W2Si (space group I4/mcm) was studied in r²SCAN, where its bulk modulus equals 299 GPa.

TlNi2Se2 (space group I4/mmm) was studied in r²SCAN, where its calculated band gap equals 0.00 eV. In the lab, it shows a band gap of 0 eV (metallic, no gap).